Q: What does DFT (r2SCAN) give for AuBe5-type LuCu₅?
A: The density is 9.940 g cm⁻³, the average nearest-neighbor distance is 2.569 Å, the a-axis lattice constant is 6.905 Å and the average distance from the Lu site to its 16 nearest neighbors is 2.896 Å.
Experiment gives it a = 6.97 Å (powder).